Calculated properties

CrF3 in R-3c; r²SCANh; cell volume per atom: 11.7 Å3/atom
sulvanite-type copper niobium selenide; LAK; cell volume per atom: 24.0 Å3/atom
K2O2 in Cmce; revPBE; cell volume per atom: 20.9 Å3/atom; vs observed: volume 19.10 Å³/atom (diffraction)
L12 scandium trialuminide; r²SCAN0; cell volume per atom: 17.0 Å3/atom
pyrite-type rhodium diselenide; SCAN; cell volume per atom: 18.2 Å3/atom; vs observed: volume 17.84 Å³/atom (diffraction)
W10O29 in P2/m; rVV10; cell volume per atom: 14.3 Å3/atom; vs observed: volume 13.67 Å³/atom (diffraction)
face-centered cubic nickel; r²SCAN+rVV10; cell volume per atom: 10.4 Å3/atom; vs observed: volume 10.94 Å³/atom (diffraction)
ScAg2 in I4/mmm; HSE; cell volume per atom: 18.9 Å3/atom
ZnMoO4 in P-1; revPBE+D3 (remark: D3 may have made this false); cell volume per atom: 14.4 Å3/atom; vs observed: volume 14.27 Å³/atom (diffraction)
phenakite (beryllium silicate); revPBE+D3; cell volume per atom: 8.8 Å3/atom; vs observed: volume 8.75 Å³/atom (298 K, diffraction)
galaxite (manganese aluminate); r²SCAN; cell volume per atom: 9.8 Å3/atom
tetragonal bismuth oxychloride in P4/nmm; BEEF-vdW; cell volume per atom: 20.9 Å3/atom; vs observed: volume 18.52 Å³/atom (diffraction)
tetragonal scheelite BiVO4 in I41/a; PBE+U; cell volume per atom: 13.1 Å3/atom; vs observed: BiVO4 (Pbcn): volume 13.51 Å³/atom (diffraction)
α-sodium antimony disulfide; revPBE; cell volume per atom: 26.6 Å3/atom; vs observed: NaSbS2 (P-1): volume 23.95 Å³/atom (diffraction)
Ta2AlC MAX phase in P63/mmc; HSEsol; cell volume per atom: 14.0 Å3/atom
L12-ordered Mn3Ir; BLYP; cell volume per atom: 13.1 Å3/atom